Computed values

formula & space group & system & functional & remark & result & lab value \\
\hline
intermetallic Ru$_3$Ga & No. 225 & using the Co$_3$Ga cell parameters & DFT-LDA & - & density of electronic states g(E) within roughly 0.2 eV on either side of the Fermi level 1.057 states/eV per atom; Fermi velocity averaged over the Fermi surface 2.268 10⁵ m/s & - \\
C6H2Br4 & P21/c & on the lattice of C6H2Cl4 & HSE06+D3(BJ) & - & theoretical electronic band gap 4.19 eV & - \\
ordered BeSiP$_{1.5}$Sb$_{0.5}$ & No. 5 & - & PET-OMAD-S (machine-learned potential) & - & formation energy -0.23 eV/atom & - \\
FeIO$_6$Rb & No. 149 & under 5 GPa & HSE & - & maximum local spin moment 1.920 μ_B; median energy of optical excitations 8.820 eV & - \\
ordered Mg$_{0.25}$Zn$_{0.75}$S & No. 156 & - & vdW-DF-cx & - & formation energy -1.00 eV/atom & - \\
V5CrFe4 & P4/mmm & - & r²SCAN & doubtful & cell volume per atom 12.8 Å^3/atom & - \\
Y2Sb & P4/nmm & - & HSE & - & theoretical electronic band gap 0.00 eV & - \\
La$_4$Ti$_3$O$_{12}$ (lanthanum titanium oxide) & No. 148 & - & LAK & doubtful: it includes the strain energy of another functional's geometry & formation energy -3.73 eV/atom & - \\
Ca$_2$NiPtO$_6$ (calcium nickel platinum oxide) & No. 164 & - & CHGNet 0.3.0+D3(BJ) (machine-learned potential) & doubtful: the cell is unstable against strain in DFT & elastic tensor component C$_{11}$ 160.1 GPa; elastic tensor component C$_{12}$ 84.17 GPa; elastic tensor component C$_{13}$ 45.78 GPa; elastic tensor component C$_{33}$ 199.6 GPa; elastic tensor component C$_{44}$ -27.93 GPa & - \\
MgVO$_3$ (magnesium vanadium oxide) & No. 63 & ε$_{biax}$ = +1.6% in the (100) plane & HSE & - & cell volume per atom 14.2 Å^3/atom & unstrained MgVO3 (Cmmm): volume 13.88 Å³/atom (diffraction) \\
HfNbMoS$_6$ (hafnium niobium molybdenum sulfide) & No. 146 & - & DFT-LDA & not the ground state; doubtful & cell volume per atom 17.9 Å^3/atom & - \\
Li8SnSiO8 & Amm2 & - & DFT-LDA & doubtful & hole eff. mass (directional harmonic avg.) 5.602 mₑ & - \\
B2 GaRu & - & ε$_{biax}$ = -0.75% in the (001) plane & SCAN & - & density of electronic states g(E) within roughly 0.2 eV on either side of the Fermi level 0.803 states/eV per atom; Fermi velocity averaged over the Fermi surface 5.281 10⁵ m/s; strain energy 1.217 meV/atom; mean in-plane stress σ$_∥$ (positive = tensile) -2.580 GPa & - \\
LaIrCoO$_6$ (lanthanum iridium cobalt oxide) & No. 149 & - & GGA-PBEsol & - & DOS spin polarization near E$_F$ 9.05 %; maximum local spin moment 0.780 μ_B & - \\
SrMgF$_4$ (strontium magnesium tetrafluoride) & No. 88 & - & HSE & - & theoretical minimum direct band gap 9.052 eV & - \\
Cl$_6$CsI & No. 148 & - & GGA-PBEsol & - & strong-absorption onset (α = 10 μm⁻¹) 2.432 eV; spectral reflectance at 589 nm 24.57 %; index of refraction at 589 nm 2.966; 589 nm extinction coefficient 0.001; index of refraction at 193 nm 1.401; 193 nm extinction coefficient 0.000 & - \\
GaAs5Se6Te3 & P3m1 & -3% biaxial strain in the (0001) plane & rev-vdW-DF2 & - & strain energy 14.36 meV/atom; mean in-plane stress σ$_∥$ (positive = tensile) -3.193 GPa & - \\
Hf4Mn2Fe3Co3 & C2/m & - & GGA-PBEsol & - & lowest ω$_{opt}$(Γ) (< 0 if imaginary) 66.27 cm-1 & - \\
B$_2$Ce$_3$N$_3$Ni$_2$ & No. 139 & - & r²SCAN & - & cell volume per atom 12.8 Å^3/atom & volume 13.01 Å³/atom (diffraction) \\
C$_6$H$_6$N$_2$O$_5$ & No. 14 & under 4 GPa & rVV10 & - & cell volume per atom 8.5 Å^3/atom & C6H6N2O5 (P21/c) at ambient pressure: volume 10.14 Å³/atom (150 K, diffraction) \\
La$_2$MgO$_6$Si & No. 148 & ε$_{biax}$ = -1.2% in the (0001) plane & HSE & - & lattice constant a 5.324 Å; lattice parameter c 13.18 Å; volumetric mass density 6.561 g/cm³; mean nearest-neighbor separation 1.944 Å; shortest La–neighbor distance in the first coordination shell 2.473 Å; largest La–ligand distance in the first coordination shell 2.856 Å & - \\
CdGeN$_2$ (cadmium germanium nitride) & No. 122 & - & GGA-PBEsol & - & G$_{VRH}$ 70.64 GPa; Young's modulus (Voigt–Reuss–Hill average) 185.2 GPa; elastic tensor component C$_{11}$ 238.6 GPa; elastic tensor component C$_{12}$ 127.7 GPa; elastic tensor component C$_{13}$ 138.0 GPa & - \\
ZnRhTe (zinc rhodium telluride) & No. 216 & using the MnRhTe cell parameters & SOGGA & - & theoretical electronic band gap 0.00 eV & - \\
intermetallic Nb$_2$MoCo$_6$Al$_3$ & No. 123 & - & MACE-MPA-0 (machine-learned potential) & without LO-TO splitting & highest phonon wavenumber at q = 0 (without LO–TO splitting) 323 cm-1 & - \\